DFT results

* ordered Sn0.375Si0.125Ge0.5 in Cm, at 1 gigapascals: r²SCAN (remark: without LO-TO splitting) maximum zone-center phonon frequency (no LO-TO splitting) 350 cm^-1
* H4SnNCl3 in R3, at 3 GPa: HSE06+D3 (remark: without LO-TO splitting) maximum zone-center phonon frequency (no LO-TO splitting) 3454 cm^-1
* CoTe5 in P2/m, at 1 GPa: BEEF-vdW (remark: without LO-TO splitting) maximum zone-center phonon frequency (no LO-TO splitting) 206 cm^-1
* Bi2STeCl2 in P3m1, [0001] axis strained uniaxially by +1%: r2SCAN+D3(BJ) (remark: without LO-TO splitting) maximum zone-center phonon frequency (no LO-TO splitting) 250 cm^-1
* NbWRuC3 in Amm2: PBEsol (remark: without LO-TO splitting) maximum zone-center phonon frequency (no LO-TO splitting) 693 cm^-1
* ordered Sc0.5Al0.25Ga0.25N in C2/m, +2.4% equibiaxial strain in (001), other strain components zero: PBEsol (remark: without LO-TO splitting) maximum zone-center phonon frequency (no LO-TO splitting) 624 cm^-1
* PtNi2Al in I-4m2: PBEsol (remark: without LO-TO splitting) maximum zone-center phonon frequency (no LO-TO splitting) 322 cm^-1
* InGa2Al3Sb6 in P3m1: MACE-MPA-0 (machine-learned potential) (remark: without LO-TO splitting) maximum zone-center phonon frequency (no LO-TO splitting) 288 cm^-1
* ordered Hg0.5Mg0.5S0.75Se0.25 in Pmm2: r²SCAN (remark: without LO-TO splitting) maximum zone-center phonon frequency (no LO-TO splitting) 360 cm^-1
* Heusler MnCo2Ge, at 5 gigapascals: PBEsol (remark: without LO-TO splitting) maximum zone-center phonon frequency (no LO-TO splitting) 288 cm^-1
* Ti3Si in I4/mmm, at the lattice parameters of Ti3Ge: r²SCAN (remark: without LO-TO splitting) maximum zone-center phonon frequency (no LO-TO splitting) 320 cm^-1
* Cs2GeCl2I2 in I4/mmm, at the lattice parameters of Cs2SnCl2I2: PBEsol (remark: without LO-TO splitting) maximum zone-center phonon frequency (no LO-TO splitting) 137 cm^-1
* ScZr3 in P4/mmm, on the lattice of YZr3: PET-OMat-S (machine-learned potential) (remark: without LO-TO splitting) maximum zone-center phonon frequency (no LO-TO splitting) 138 cm^-1
* 3R-GaSe, +1.6% strain along the [11-20] axis, no transverse cell relaxation: BEEF-vdW (remark: doubtful: the differences between the cells may be largely numerical noise or rounding; without LO-TO splitting) maximum zone-center phonon frequency (no LO-TO splitting) 284 cm^-1 [lab value: unstrained GaSe (γ, R3m): highest zone-centre phonon 307.4 cm⁻¹ (single crystal, 298 K, A1 mode, Raman scattering)]
* RuAgZnSn in F-43m: HSE06 (remark: doubtful: differences from other cells or methods may come from unequal k-meshes, smearings or other settings; without LO-TO splitting) maximum zone-center phonon frequency (no LO-TO splitting) 168 cm^-1
* K4IClBr2 in I-4, +2.25% biaxial strain in the (001) plane, other dimensions held: PBEsol (remark: without LO-TO splitting) maximum zone-center phonon frequency (no LO-TO splitting) 130 cm^-1
* TaVMoP3 in Cm: PET-MAD-S 1.6 (machine-learned potential) (remark: without LO-TO splitting) maximum zone-center phonon frequency (no LO-TO splitting) 408 cm^-1
* TiMo2Ga9 in Fmmm, at the lattice parameters of TiMo2Al9: r²SCAN (remark: without LO-TO splitting) maximum zone-center phonon frequency (no LO-TO splitting) 276 cm^-1
* SnSe2O6 in P2_1/c: HSE06 (remark: without LO-TO splitting) maximum zone-center phonon frequency (no LO-TO splitting) 922 cm^-1
* K3RbBeAs2 in R3m: SevenNet-l3i5+D3(BJ) (machine-learned potential) (remark: without LO-TO splitting) maximum zone-center phonon frequency (no LO-TO splitting) 839 cm^-1
* Ba2MgSeO6 in Fm-3m: LDA (remark: without LO-TO splitting) maximum zone-center phonon frequency (no LO-TO splitting) 678 cm^-1
* HfRuIrAl in F-43m, [111] axis strained uniaxially by +1%: PBEsol (remark: without LO-TO splitting) maximum zone-center phonon frequency (no LO-TO splitting) 285 cm^-1
* BaSrCaFeSe6 in F-43m: r²SCAN (remark: without LO-TO splitting) maximum zone-center phonon frequency (no LO-TO splitting) 253 cm^-1
* LiTlZrF6 in P312, biaxially strained by -1.5% in the (0001) plane: PBEsol (remark: without LO-TO splitting) maximum zone-center phonon frequency (no LO-TO splitting) 569 cm^-1
* zinc-blende GaSb in F-43m, +1.6% biaxial strain in the (111) plane: PBEsol (remark: without LO-TO splitting) maximum zone-center phonon frequency (no LO-TO splitting) 217 cm^-1 [lab value: GaSb (F-43m): highest zone-centre phonon 226 cm⁻¹ (by Raman scattering, on a bulk sample)]
* ordered ZnHf0.5Ti0.5O3 in R3: HSE06 (remark: without LO-TO splitting) maximum zone-center phonon frequency (no LO-TO splitting) 778 cm^-1
* Sc2AuIn in P4/mmm, at 2 gigapascals: HSE06 (remark: doubtful; without LO-TO splitting) maximum zone-center phonon frequency (no LO-TO splitting) 247 cm^-1
* anatase-type TaNO, biaxially strained by -1.5% in the (001) plane: PBEsol (remark: without LO-TO splitting) maximum zone-center phonon frequency (no LO-TO splitting) 776 cm^-1 [lab value: unstrained TaNO (P21/c): highest zone-centre phonon 835 cm⁻¹ (powder, Raman at ambient conditions)]
* Ba2La2O5 in C2/m, at the lattice parameters of Ba2Y2O5: r²SCAN (remark: without LO-TO splitting) maximum zone-center phonon frequency (no LO-TO splitting) 556 cm^-1
* TiTaCo2Ge2 in P4mm, at the lattice parameters of TiTaV2Ge2: PBEsol (remark: without LO-TO splitting) maximum zone-center phonon frequency (no LO-TO splitting) 289 cm^-1
* B5P3Sb2 in R3m: PBEsol (remark: without LO-TO splitting) maximum zone-center phonon frequency (no LO-TO splitting) 787 cm^-1
* CaClI in C2/m, [001] axis strained uniaxially by +1.5%: SevenNet-l3i5+D3(BJ) (machine-learned potential) (remark: without LO-TO splitting) maximum zone-center phonon frequency (no LO-TO splitting) 226 cm^-1